Simulation summary

At the PBEsol level, fluorite-type AuIn2 (-1.6% [111] uniaxial strain) shows an atomic volume of 23.2 Å³ per atom. Measurements on unstrained AuIn2 (Fm-3m) find a volume of 22.91 Å³/atom (diffraction). According to PBEsol, IrPdO4 (Cmmm) has a magnetic moment per atom of 0.11 Bohr magnetons per atom.